formula & symmetry & case & theory & result & experiment \\
\hline
tetragonal ordered Zr0.5Ti0.5O2 & P-4m2, No. 115 & - & PET-OMat-S (machine-learned potential) & lowest optical phonon at the zone centre (negative if imaginary) -140.8 cm⁻¹ & - \\
orthorhombic zirconium tantalum germanide (ZrTaGe2) & Pmm2, No. 25 & - & MS2 & density of states within about 0.2 eV of the Fermi level 0.443 states/eV per atom; mean Fermi velocity 5.959 10⁵ m/s & - \\
hexagonal zinc & P6/mmm, No. 191 & - & SCAN & computed band gap 0.00 eV & Zn (P63/mmc): band gap 0 eV (a metal, no gap) \\
tetragonal lanthanum bismuth scandium oxide (La2BiScO6) & P4/mmm, No. 123 & - & PET-OMat-S (machine-learned potential) & lowest optical phonon at the zone centre (negative if imaginary) -226.5 cm⁻¹ & - \\
monoclinic titanium molybdenum hydride (TiMoH) & Cm, No. 8 & -1% [001] uniaxial strain & PBEsol & longest distance from Ti to its first shell of neighbours 1.880 Å; mean transverse strain 0.430 % & - \\
TaZr2C2N & P3m1 & on the lattice of HfZr2C2N & PW91 & density of states within about 0.2 eV of the Fermi level 0.311 states/eV per atom & - \\
Ag5InSn2 & Pmm2 & at 2 GPa & PBE & longest distance from In to its first shell of neighbours 3.220 Å; change in volume -2.777 % & - \\
perovskite-type rubidium niobate & Amm2, No. 38 & (001) in-plane biaxial strain of +2% & PET-MAD-S 1.6 (machine-learned potential) & volume 14.3 Å³ per atom & unstrained RbNbO3 (Amm2): volume 13.63 Å³/atom (300 K, diffraction) \\